First-principles data

Lu-Pd-In compound Lu6PdIn2 [P-62m, no. 189]
functional: DFT-PBEsol
N(E) within ~0.2 eV of E_F: 1.244 states/eV per atom

thortveitite (scandium pyrosilicate), under 10 GPa
functional: DFT-HSE06
calculated lowest direct band-gap energy E_dir: 6.863 eV
hole conductivity effective mass (directional harmonic mean): 2.530 m_0

CdHg3Mg4S2Se6 [Cm, no. 8], uniaxial [010] strain of +2%, laterally clamped
functional: r2SCAN-L
calculated lowest direct band-gap energy E_dir: 0.530 eV

C18H22N2O4 [P-1, no. 2]
functional: rVV10
cell volume per atom: 8.5 Å³/atom
experiment: volume 9.14 Å³/atom (293 K, diffraction)

beryllium monoxide [P42/mnm, no. 136], uniaxial [100] strain of -3%, laterally clamped
functional: DFT (LDA)
hole conductivity effective mass (directional harmonic mean): 2.250 m_0

ScCa2TaO6 [P4/mmm]
functional: DFT-r2SCAN
heat of formation: -3.36 eV atom⁻¹

Nb2Se5 (niobium selenide) [Pmma, no. 51]
functional: DFT-r2SCAN
heat of formation: -0.48 eV atom⁻¹

Mo-Pd compound MoPd [R-3m, no. 166]
functional: DFT-HSE06
calculated E_gap: 0.00 eV

Cr3Fe3Ge2 [R32]
functional: DFT-r2SCAN
total magnetic moment per atom: 0.71 Bohr magnetons per atom

Ta3NbMo4 [P4/mmm]
functional: DFT-r2SCAN
unit cell dimension a: 4.553 Å
lattice constant c: 6.437 Å
crystal density: 12.69 g cm⁻³
average nearest-neighbor distance: 2.787 Å

Al7P6Sb [Cm], at 0.5 GPa
functional: DFT-r2SCAN
longest Sb–X distance (X = first-shell neighbor): 2.618 Å
ΔV/V: -0.584 %

Hf-Re-Pt compound Hf2RePt [P4/mmm, no. 123]
functional: DFT (LDA)
N(E) within ~0.2 eV of E_F: 0.491 states/eV per atom
average Fermi velocity: 5.162 10⁵ m/s